Crystal; Symmetry; System; Method; Remark; Result; measured
Li2Na2ZrS3Se; P1; -; DD-r²SCANH; -; calculated lowest direct band-gap energy E_dir 4.488 eV; -
cubic Ba2BiTaO6; Fm-3m; -; DD-r²SCANH; -; calculated lowest direct band-gap energy E_dir 4.159 eV; Ba2BiTaO6 (R-3): band gap = 3.2 eV (film, 40 nm, optical absorption)
N₂S₃O; Cc, #9; at 8 GPa; LDA; -; calculated lowest direct band-gap energy E_dir 1.972 eV; -
Be₂Zn₂Se₃Te; R3m, #160; -; PBEsol+D3(BJ)+U; -; calculated lowest direct band-gap energy E_dir 1.207 eV; -
BaAl₂Se₂Te₂; Cccm, #66; +2% axial strain in the [100] direction; DD-r²SCANH+SOC; -; calculated lowest direct band-gap energy E_dir 3.926 eV; -
Cs₂SiH₆; Fm3̄m, #225; -; HSE06; -; calculated lowest direct band-gap energy E_dir 3.774 eV; -
Al₂AsBi; I4̄2d, #122; -; r2SCAN; -; calculated lowest direct band-gap energy E_dir 1.148 eV; -
AgCuAl₂O₄; P6̄m2, #187; -1.2% biaxial strain parallel to (0001); PBEsol; -; calculated lowest direct band-gap energy E_dir 2.020 eV; -
2H-CuAlO2; P63/mmc; -3% uniaxial strain along [1-100]; HSE06; -; calculated lowest direct band-gap energy E_dir 3.874 eV; -
SrLa₂SnO₆; R3̄, #148; -; WC; -; calculated lowest direct band-gap energy E_dir 3.959 eV; -
KNa₂Sb; Fm3̄m, #225; +0.8% biaxial strain parallel to (001); HSE06@PBE; -; calculated lowest direct band-gap energy E_dir 1.389 eV; unstrained KNa2Sb (Fm-3m): band gap = 1.0 eV
PbHg₂MgTe₄; I4̄, #82; in the unit cell of CdHg₂MgTe₄; SCAN; -; calculated lowest direct band-gap energy E_dir 1.404 eV; -
Sr2AuAs; Fm-3m; -; vdW-DF; -; calculated lowest direct band-gap energy E_dir 0.775 eV; -
Cu3TaS2Te2; Cmm2; +3% uniaxial strain along [010]; PBEsol; -; calculated lowest direct band-gap energy E_dir 1.754 eV; -
LiAgSc₂S₄; I4̄, #82; -; HSE06; -; calculated lowest direct band-gap energy E_dir 3.549 eV; -
InN; F-43m; -0.8% biaxial strain in the (001) plane; HSE06; -; calculated lowest direct band-gap energy E_dir 0.538 eV; unstrained InN (zincblende, F-43m): band gap = 0.61 eV (direct)
Ca2MgSe3; Immm; -; HSE06; -; calculated lowest direct band-gap energy E_dir 3.505 eV; -
Ag₂HgI₄; P4̄2m, #111; -; DD-PBE0; -; calculated lowest direct band-gap energy E_dir 2.386 eV; Ag2HgI4 (I-4): band gap = 2.45 eV (nanostructure, diffuse reflectance)
ordered KTe₀.₅S₁.₅; Cc, #9; -; HISS; -; calculated lowest direct band-gap energy E_dir 3.631 eV; -
h-BN; P63/mmc; at 2 GPa; HSE06; -; calculated lowest direct band-gap energy E_dir 5.847 eV; BN (hexagonal (h-BN), P63/mmc): smallest direct gap = 6.45 eV (film, doped, 300 K, photocurrent excitation spectroscopy)
In3Al2P4Sb; Imm2; -; AM05; -; calculated lowest direct band-gap energy E_dir 0.532 eV; -
Pb2Sb2O7; Imma; -; PBEsol; -; calculated lowest direct band-gap energy E_dir 1.849 eV; -
In2Al3P4Sb; R3m; +2% biaxial strain in the (11-20) plane, other dimensions held; HSE06; -; "calculated lowest direct band-gap energy E_dir 0.957 eV; E_strain 10.27 meV atom⁻¹; mean biaxial stress (tension positive) 3.263 GPa"; -
InGa₅As₆; R3, #146; -; MN12-SX; -; calculated lowest direct band-gap energy E_dir 0.956 eV; -
Rb₂PdHg₂Cl₈; C2/m, #12; -; HSE12; -; calculated lowest direct band-gap energy E_dir 3.921 eV; -
Rb₂TeS₂; Cmc2₁, #36; ε_biax = +3% in the (001) plane, all other strains zero; HSE06; -; calculated lowest direct band-gap energy E_dir 1.971 eV; -
Sc₅AlN₆; P3̄m1, #164; -; PBEsol; doubtful: the gap is so narrow that the bands may be crossed or inverted; calculated lowest direct band-gap energy E_dir 1.096 eV; -
Na₂LaBiTeS₃; Pm, #6; +1% axial strain in the [001] direction; HSE06; -; calculated lowest direct band-gap energy E_dir 2.682 eV; -
BaSr3H4P4; Imm2; -; HSE06; -; "calculated lowest direct band-gap energy E_dir 2.015 eV; reciprocal of the direction-averaged inverse hole effective mass 0.568 mₑ"; -
MgZnSSe; R3m, #160; ε_biax = -2.4% in the (101̄0) plane, all other strains zero; HSE06; -; calculated lowest direct band-gap energy E_dir 3.202 eV; -
pyrochlore Lu₂Ti₂O₇; Fd3̄m, #227; +0.5% axial strain in the [001] direction; r²SCAN+rVV10+SOC; -; calculated lowest direct band-gap energy E_dir 3.070 eV; -
CsIrSe₂; R3̄m, #166; -; mBJ; -; calculated lowest direct band-gap energy E_dir 1.695 eV; -